vdW-DF-cx predicts that SnNbS2Se2 (P3m1) (ε_biax = +0.8% in the (0001) plane) has a theoretical bandgap energy of 0.0 eV.
Experimentally, unstrained NbAs (I41md) has a band gap of 0 eV (a metal, no gap). PW91 gives NbAs (niobium arsenide) (I4_1md) (ε_biax = -1.5% in the (100) plane) a theoretical bandgap energy of 0.0 eV.
GW (G0W0@PBE) gives PtHfSi (F-43m) (+3% strain along [001], no Poisson relaxation) a theoretical bandgap energy of 1.5 eV.
PBEsol predicts that VTaN2 (Pmm2) (ε_[100] = -2%, uniaxial) has a theoretical bandgap energy of 0.0 eV.